Calculated properties

GeZnSSe (P-6m2) / PBE0 / computed band gap: 1.68 eV
Ge5Se2Te3 (R-3m), at 1.5 GPa / r2SCAN meta-GGA (remark: doubtful: the gap is so narrow that the bands may be crossed or inverted) / computed band gap: 0.10 eV
zinc-blende AlSb / PBE+D3(BJ) / computed band gap: 1.22 eV [measured: band gap 1.6 eV]
CrTiCN (P4/mmm) / DFT (PBE) (remark: not the ground state) / computed band gap: 0.00 eV
2H-CuAlO2, +2.4% biaxial strain in the (0001) plane, other dimensions held / PBEsol+D3(BJ) / computed band gap: 1.93 eV
RbMgBi (P4/nmm) / DFT (PBEsol) / computed band gap: 0.37 eV
lanthanum lutetium aluminum oxide LaLuAl2O6 (I-42m) / r2SCAN0+D4 / computed band gap: 6.47 eV
lithium niobium silver oxide LiNb2AgO6 (R32) / DFT (PBE) / computed band gap: 1.36 eV
In2CS (P3m1), +1% biaxial strain in the (0001) plane / rSCAN / computed band gap: 0.00 eV
potassium niobium sulfide KNbS3 (R3m), -0.75% uniaxial strain along [0001] / HSE06@PBE / computed band gap: 1.42 eV
marcasite-type FeSe2 (Pnnm), +2% biaxial strain in the (010) plane / B3LYP / computed band gap: 1.92 eV [measured: unstrained FeSe2 (Pnnm): band gap 0.9 eV]
Cd2F3Cl (R3m), at 2 GPa / PBE0@PBE / computed band gap: 4.89 eV
strontium zirconium titanium oxide Sr2ZrTiO6 (I4/m), -2.25% uniaxial strain along [110], other dimensions held / HSE06 hybrid DFT / computed band gap: 4.22 eV
scandium copper gallium oxide ScCu2GaO4 (P-3m1), +0.8% uniaxial strain along [0001] / DFT-LDA / computed band gap: 0.90 eV
TlGaSeTe (P63mc) / PBE+D3(BJ) / computed band gap: 0.00 eV
SnGeSi2O8 (Cmmm), at 5 GPa / HSE06@PBE / computed band gap: 4.74 eV
CdZnTe2 (P3m1) / HSE06@PBE / computed band gap: 1.57 eV
tin cadmium oxide SnCdO2 (P4mm) / r2SCAN+rVV10 / computed band gap: 0.63 eV
LiMg14Ti intermetallic (Amm2) / DFT (PBEsol) / computed band gap: 0.00 eV
W2Pt intermetallic (Fm-3m), on the lattice of W2Ni / r2SCAN meta-GGA / computed band gap: 0.00 eV
In3GaTeSe3 (Pm), -2.25% biaxial strain in the (001) plane / PBE0@PBE / computed band gap: 2.01 eV
LiC (Immm), +3% biaxial strain in the (001) plane / DFT (PBEsol) / computed band gap: 3.41 eV
Ga4Al2P3As3 (P3m1), +0.5% uniaxial strain along [11-20] / HSE06@PBE / computed band gap: 1.56 eV
scandium indium aluminum nitride ScInAl2N4 (I-4), +1.2% uniaxial strain along [001] / HSE06 hybrid DFT / computed band gap: 3.74 eV
Ge2Mo3C3Sn2 (P3m1) / r2SCAN meta-GGA / computed band gap: 0.00 eV
2H-GaP / r2SCAN0 / computed band gap: 3.04 eV [measured: GaP (P63mc): band gap 2.19 eV (nanostructure, film, 10 K, photoluminescence excitation)]
rock-salt NaF (Fm-3m), -1% uniaxial strain along [110] / DFT (PBE) / computed band gap: 6.13 eV [measured: unstrained NaF (NaCl structure, Fm-3m): band gap 11.6 eV]
Ge3Si (R-3m), +0.5% biaxial strain in the (0001) plane / HSEsol / computed band gap: 0.82 eV
TiPd intermetallic (Pmma), at 9 GPa / DFT (PBE) / computed band gap: 0.00 eV
B3 ZnO, +1.6% uniaxial strain along [111] / PBE+D3(BJ) / computed band gap: 0.62 eV [measured: unstrained ZnO (zinc blende, F-43m): band gap 3.27 eV]
ordered Sc0.25Al0.75N (P3m1) / DFT (PBEsol) / computed band gap: 3.02 eV
Sc2InGaO6 (P-6m2) / HSEsol / computed band gap: 3.93 eV